copper indium selenide Cu3InSe4 (I-42m) | SevenNet-0 (machine-learned potential) | bulk elastic modulus: 59 GPa
PtSSe (Cm) | rVV10 | bulk elastic modulus: 50 GPa
In3PAs2 (Pm) | r2SCAN | bulk elastic modulus: 61 GPa
francium copper silver antimonide Fr3Cu2AgSb2 (C2/m) | HSE06 | bulk elastic modulus: 16 GPa
Sc4BBrCl4 (C2/m) | PET-OMAD-S (machine-learned potential) | bulk elastic modulus: 32 GPa
gamma′-GaSe | HSE06+D3(BJ) | bulk elastic modulus: 37 GPa [observed: GaSe (P-6m2): bulk modulus = 35.5 GPa (synchrotron X-ray diffraction in a diamond anvil cell)]
Ta2Rh intermetallic (I4/mcm) | PET-OMAD-S (machine-learned potential) | bulk elastic modulus: 219 GPa
cesium rubidium bismuth oxide CsRbBi2O5 (P1) | PBEsol | bulk elastic modulus: 23 GPa